formula; space group; system; functional; remark; result; measured
SnCdPb2Te4; R3m, no. 160; -; PET-MAD-S 1.6 (machine-learned potential); -; "elastic stiffness constant C44 22.42 GPa; Poisson's ratio (Voigt–Reuss–Hill average) 0.323; polycrystalline longitudinal elastic wave velocity v_l 2.909 km s⁻¹; speed of sound (shear waves, polycrystal) 1.488 km s⁻¹; elastic-constant Debye temperature T_D 155.3 K"; -
SmBaGe2; Cmcm, no. 63; -; PET-OMat-S (machine-learned potential); -; enthalpy of formation -0.69 eV per atom; -
HfZr2Ge2; P3m1; -; BLYP; -; theoretical band gap 0.00 eV; -
Sn3CuBa; I4mm, no. 107; -; PBEsol; -; density of states within about 0.2 eV of the Fermi energy 0.273 states/eV per atom; -
TlNaGeF6; F-43m, no. 216; -; PET-MAD-S 1.6 (machine-learned potential); -; V/N 15.7 A^3/atom; -
Ni2Mo3Nb4; P-3m1, no. 164; -; LDA; -; density of states within about 0.2 eV of the Fermi energy 1.129 states/eV per atom; -
Al2GeSe; I-42d, no. 122; at 4 GPa; r2SCAN; -; bulk modulus 80 GPa; -
MgBe2Zn2S5; R3m; -3% biaxial strain in the (10-10) plane; r2SCAN; -; electron effective mass m* 0.43 m_0; -
Pt6PdRuGe4; Pm, no. 6; -; rev-vdW-DF2; -; theoretical band gap 0.00 eV; -
rhombohedral CaUO4; -; -; r2SCAN; -; "lowest zone-center optical phonon frequency (negative if imaginary) 161.3 cm⁻¹; mean high-frequency relative permittivity 5.633; n_∞ (orientational average) 2.373; double refraction (n_e − n_o) -0.307"; -
AgLi2LaBi2; P-3m1; -; optB86b-vdW; -; "Hill shear modulus 15.01 GPa; isotropic Young's modulus in the Voigt–Reuss–Hill (VRH) scheme 40.60 GPa; elastic stiffness constant C11 86.70 GPa; elastic stiffness constant C12 23.44 GPa; elastic stiffness constant C13 28.91 GPa; elastic stiffness constant C33 76.40 GPa"; -
PtPd6; C2/m, no. 12; -; r2SCAN; -; "density of states within about 0.2 eV of the Fermi energy 2.000 states/eV per atom; Hill shear modulus 45.45 GPa; isotropic Young's modulus in the Voigt–Reuss–Hill (VRH) scheme 126.7 GPa; Poisson's ratio (Voigt–Reuss–Hill average) 0.393; polycrystalline longitudinal elastic wave velocity v_l 4.418 km s⁻¹; speed of sound (shear waves, polycrystal) 1.854 km s⁻¹"; -
skippenite (Bi2Se2Te); -; +2.4% uniaxial strain along [0001]; HSE06+D3; -; V/N 31.5 A^3/atom; unstrained Bi2Se2Te (R-3m): volume 29.43 Å³/atom (diffraction)
W5Nb2; R-3m, no. 166; +2% biaxial strain in the (11-20) plane; MACE-MPA-0 (machine-learned potential); -; V/N 16.9 A^3/atom; -
Mn2FeAs; F-43m; +1% uniaxial strain along [111]; OFR2; doubtful; "density of states within about 0.2 eV of the Fermi energy 0.649 states/eV per atom; ⟨v_F⟩ 1.910 10⁵ m/s; spin polarisation near the Fermi level 98.75 %; largest local spin magnetic moment μ_spin 2.700 Bohr magnetons"; -
NbCr3C2N2; C2/m; -; r2SCAN; -; density of states within about 0.2 eV of the Fermi energy 0.338 states/eV per atom; -
Ta4Mo3; P6/mmm; -; PBEsol; -; "elastic stiffness constant C33 378.4 GPa; elastic stiffness constant C44 43.17 GPa; Poisson's ratio (Voigt–Reuss–Hill average) 0.376; polycrystalline longitudinal elastic wave velocity v_l 4.740 km s⁻¹; speed of sound (shear waves, polycrystal) 2.111 km s⁻¹; elastic-constant Debye temperature T_D 275.3 K"; -
Be2HgZnSeTe3; Pmm2; -; HSE06; -; theoretical lowest direct bandgap 1.989 eV; -
InCu2AgAu2; P-6m2, no. 187; -; r2SCAN; -; "index of refraction at 589 nm 1.615; extinction coefficient at 193 nm 1.538"; -
Au4Ti; I4/m, no. 87; +3% uniaxial strain along [110], other dimensions held; PBEsol; -; theoretical band gap 0.00 eV; -
ZnSnEu3Te5; R3m, no. 160; at 0.5 GPa; PBEsol; -; volume strain ε_V -1.138 %; -
NiAl3S6; R-3, no. 148; -; r2SCAN; -; net magnetic moment μ 0.10 μB/atom; -
Cd5BeTe6; P3m1, no. 156; -; PBEsol; -; V/N 32.3 A^3/atom; -
In2CoPd6; C2/m, no. 12; on the lattice of Pd6AuIn2; PBEsol; -; theoretical band gap 0.00 eV; -
Hg2PdTl2Cl8; C2/m, no. 12; -; DD-r2SCANH; -; theoretical band gap 3.79 eV; -
In8Ge3; C2/m, no. 12; +1.2% biaxial strain in the (001) plane; BEEF-vdW; doubtful; density of states within about 0.4 eV of the Fermi energy 0.446 states/eV per atom; -
As2S2Te; R3m, no. 160; -; optPBE-vdW; -; V/N 24.0 A^3/atom; -
Al4Nb2Y; I4/mmm, no. 139; -; optB88-vdW; -; enthalpy of formation -0.45 eV per atom; -
RhNiZnGa; F-43m; +3.6% biaxial strain in the (110) plane; OFR2; -; "density of states within about 0.2 eV of the Fermi energy 0.440 states/eV per atom; ⟨v_F⟩ 5.020 10⁵ m/s; energy difference ΔE with respect to the unstrained lattice 21.39 meV atom⁻¹; average in-plane normal stress (+ tensile, − compressive) 7.790 GPa"; -
NiGdSi; I4_1md, no. 109; -; SevenNet-0 (machine-learned potential); without LO-TO splitting; highest phonon wavenumber at q = 0 (without LO–TO splitting) 330 cm⁻¹; -
RhNiCs2S4; P2/c, no. 13; -3% uniaxial strain along [010], other dimensions held; HSE12; -; net magnetic moment μ 0.12 μB/atom; -
C12H11Cl3CoN6; P-1; at 1 GPa; r2SCAN+D3(BJ); -; largest local spin magnetic moment μ_spin 2.461 Bohr magnetons; -